Compound; Space group; System; Functional; Mean atomic volume [Å³/atom]; experimental value
InGeO; P4₂/mcm, No. 132; -; r2SCAN meta-GGA; 20.4; -
CaScCF; Pnma; -; r2SCAN meta-GGA; 15.8; -
MnGeSi₂N₅; P1̄, No. 2; -; r2SCAN meta-GGA; 11.2; -
CaBi2ZrS6; R-3m; -; r2SCAN meta-GGA; 25.6; -
LiLu₂TaO₆; Pmn2₁, No. 31; -; r2SCAN meta-GGA; 12.8; -
GaNb₃N₆; P1, No. 1; -; r2SCAN meta-GGA; 12.5; -
In2W2O5; P21/c; -; r2SCAN meta-GGA; 14.8; -
PtO₂; Pbcn, No. 60; treated as non-magnetic; r2SCAN meta-GGA; 10.7; -
BaInAlSi; Pmc2₁, No. 26; -; r2SCAN meta-GGA; 27.4; -
V₃W₅Cu₂; P4/nmm, No. 129; -; r2SCAN meta-GGA; 14.2; -
Fe₂TiO₅; Pc, No. 7; -; r2SCAN+U; 10.4; Fe2TiO5 (C2/c): volume 10.43 Å³/atom (diffraction)
Ni₄AlPSe₄; P4/n, No. 85; -; r2SCAN+rVV10; 18.8; -
Ni3CuAl3Si5; R3m; -; r2SCAN meta-GGA; 13.7; -
Ga₂SiS₅; C222₁, No. 20; -; r2SCAN meta-GGA; 21.6; -
Ga₃VO₆; C2/c, No. 15; -; r2SCAN+U; 10.7; -
ZrO2(NO2); Pmmn; -; r2SCAN+rVV10; 14.0; -
AuGeNbO₅; P2₁, No. 4; -; r2SCAN meta-GGA; 11.9; -
Mo4Fe3Si5; Amm2; no spin; r2SCAN meta-GGA; 12.2; -
PbTiO₂; C2/m, No. 12; -; r2SCAN+U+rVV10; 16.4; -
Li₅Fe₄Co₂As₆; P2, No. 3; -; r2SCAN meta-GGA; 16.2; -
Te₂S₄; Cmc2₁, No. 36; -; rev-vdW-DF2; 26.1; -
Co2VO4; Pmn21; -; r2SCAN+U; 10.6; -
Ni₂Pt₃; Cmmm, No. 65; -; r2SCAN meta-GGA; 13.6; -
LiAlMo₄O₈; Pmc2₁, No. 26; -; r2SCAN+U; 11.6; -
NbRuS₄; R3̄m, No. 166; -; r2SCAN+rVV10; 18.9; -
Ba₃YN₃; R3m, No. 160; -; r2SCAN meta-GGA; 24.5; -
In₃CrO₆; R3̄, No. 148; -; r2SCAN+U; 12.2; -
Hg₂GeBi₄; R3m, No. 160; -; r2SCAN+rVV10; 31.6; -
Mg2C; Fm-3m; -; r2SCAN meta-GGA; 13.3; -
Cd₂Sc₂O₅; Pbam, No. 55; -; r2SCAN+rVV10; 12.1; -
Li₃Cr₄O₈; P1, No. 1; -; r2SCAN+U; 9.2; -
Y₄B₃; Pmm2, No. 25; -; r2SCAN meta-GGA; 20.1; -